Task: estimate the DFT (PBEsol) result for Ag<sub>2</sub>BaP<sub>2</sub> [I4/mmm] (on the lattice of BaCu2P2).
Answer: average DOS within approximately ±0.2 eV of the Fermi level 0.455 states/eV per atom, ħω_p (directional average) 4.387 eV, unscreened plasma energy in the basal plane 4.239 eV, unscreened plasma frequency along c 4.668 eV, ⟨ρλ⟩ (orientational average) 14.20 10⁻¹⁶ Ω m² and basal-plane ρλ 15.35 10⁻¹⁶ Ω m²

Task: estimate the HISS result for CaIr<sub>4</sub>Y [F-43m] (+2% biaxial strain in the (001) plane) (remark: doubtful: the cell isn't fully relaxed; without LO-TO splitting).
Answer: highest optical phonon frequency at Γ 241 cm⁻¹

Task: estimate the r2SCAN meta-GGA result for CsKRb<sub>2</sub>S<sub>2</sub> [P-4m2] (+1.2% uniaxial strain along [100]).
Answer: mean atomic volume 40 Å³ per atom

Q: What does HSE06 hybrid DFT give for HgCu [R-3m]?
A: The average DOS within approximately ±0.4 eV of the Fermi level is 0.218 states/eV per atom and the maximum zone-centre vibrational frequency of the computational cell is 138.9 cm⁻¹.

Q: What does HSE06 hybrid DFT give for Al<sub>4</sub>AsN<sub>2</sub>P [P-42m]?
A: The computed band gap E<sub>g</sub> is 0.0 eV.

Q: What does MACE-MPA-0 (machine-learned potential) give for Mg<sub>6</sub>PdRh<sub>2</sub> [P-3m1]?
A: The frequency of the lowest Γ-point optical mode (negative values denote imaginary frequencies) is 72.51 cm⁻¹.

Task: estimate the PBEsol+DMFT result for antiperovskite AlCCo<sub>3</sub>.
Answer: maximum PM-phase persistent d-shell moment 0.208 μB, maximum equal-time d-shell moment 1.418 μB and QP mass enhancement 1.555

Q: What does DFT (PBEsol) give for NScZr [P-6m2] (-1.5% biaxial strain in the (11-20) plane)?
A: The frequency of the lowest Γ-point optical mode (negative values denote imaginary frequencies) is 46.74 cm⁻¹.

Q: What does HSE06 hybrid DFT give for BrCl<sub>2</sub>Rb [R-3m]?
A: The computed E<sub>g</sub>^dir is 4.013 eV, the harmonic average of the effective mass of holes over crystal directions is 2.307 m0, the Hill-averaged shear modulus G<sub>H</sub> is 3.71 GPa, the Young's modulus (Voigt–Reuss–Hill average) is 9.95 GPa, the C11 is 14.19 GPa and the C12 is 9.44 GPa.

Q: What does OFR2 give for In [I4/mmm]?
A: The mean atomic volume is 26 Å³ per atom.
As measured, In (I4/mmm) has a volume of 25.49 Å³/atom (diffraction).

Task: estimate the PET-OMat-S (machine-learned potential) result for Co<sub>3</sub>Mn<sub>4</sub>Pd [Im-3m] (remark: without LO-TO splitting).
Answer: highest optical phonon frequency at Γ 303 cm⁻¹

Q: What does MACE-MPA-0 (machine-learned potential) give for Ag<sub>2</sub>GeSTe<sub>2</sub> [Cmc2<sub>1</sub>]?
A: The ΔH<sub>f</sub> is -0.1 eV atom⁻¹.

Q: What does r2SCAN meta-GGA give for TiHfTaSe6 [P3m1]?
A: The computed band gap E<sub>g</sub> is 0.0 eV.

Q: What does HISS give for TiC (titanium(IV) carbide) [P-6m2] (remark: without LO-TO splitting)?
A: The highest optical phonon frequency at Γ is 396 cm⁻¹.

Q: What does DFT (PBEsol) give for Ba<sub>2</sub>Br<sub>2</sub>CN<sub>2</sub> [C2/m] (-0.5% biaxial strain in the (001) plane)?
A: The mean atomic volume is 26 Å³ per atom.

Q: What does r2SCAN meta-GGA give for AlMn<sub>2</sub> [Fmmm] (remark: doubtful: a missing or small moment may come from starting with too little spin, or none)?
A: The average DOS within approximately ±0.4 eV of the Fermi level is 0.789 states/eV per atom.

Task: estimate the HSE06 hybrid DFT result for Ga<sub>4</sub>InSb<sub>5</sub> [I-4m2] (remark: without LO-TO splitting).
Answer: highest optical phonon frequency at Γ 226 cm⁻¹

Q: What does PET-OMAD-S (machine-learned potential) give for HfSn2PtS8 [C2/m] (remark: without LO-TO splitting)?
A: The highest optical phonon frequency at Γ is 329 cm⁻¹.

Task: estimate the PET-MAD-S 1.6 (machine-learned potential) result for AgBiF<sub>4</sub> [I4<sub>1</sub>/amd] (remark: without LO-TO splitting).
Answer: highest optical phonon frequency at Γ 420 cm⁻¹

Task: estimate the r2SCAN meta-GGA result for HfNZr<sub>2</sub> [C2].
Answer: ΔH<sub>f</sub> -1.0 eV atom⁻¹

Q: What does r2SCAN meta-GGA give for Al4BAs3Bi2 [R3m] (on the lattice of Al4BAs3Sb2)?
A: The average DOS within approximately ±0.2 eV of the Fermi level is 0.059 states/eV per atom.

Q: What does HSE06 hybrid DFT give for Ag [Fm-3m] (+1.5% biaxial strain in the (110) plane, other dimensions held)?
A: The average DOS within approximately ±0.2 eV of the Fermi level is 0.238 states/eV per atom and the average v<sub>F</sub> is 16.06 10⁵ m/s.

Q: What does OFR2 give for ZrMg2Ga [I4/mmm] (on the lattice of ZrIn2Ga)?
A: The average DOS within approximately ±0.2 eV of the Fermi level is 1.035 states/eV per atom and the average v<sub>F</sub> is 3.178 10⁵ m/s.

Q: What does rSCAN give for BaLiN [Pnma]?
A: The computed E<sub>g</sub>^dir is 0.898 eV.